Calculated properties

When CuMnVO₄ in Cmcm, No. 63 is calculated with r2SCAN+U+rVV10, the density is 4.82 g/cm³ and the energy above competing phases is -2 meV/atom.
We ran r2SCAN on the (101̄1) face of Li₄Ta₃NbO₁₂ in R3, No. 146 and found that its surface energy is 1.28 J/m².
When SrTa2O6 in Pnma is calculated with an optimally tuned hybrid with spin-orbit coupling, the calculated band gap is 5.45 eV. As measured, it has a band gap of 4.4 eV (powder, diffuse-reflection absorption spectroscopy).
When defect chalcopyrite cadmium gallium telluride is calculated with PBEsol, with HSE06's band energies, the size of the Seebeck coefficient with 10¹⁸ electrons per cm³, by that model is 240 μV/K and the electrons' density-of-states mass on HSE06's bands is 0.16 mₑ.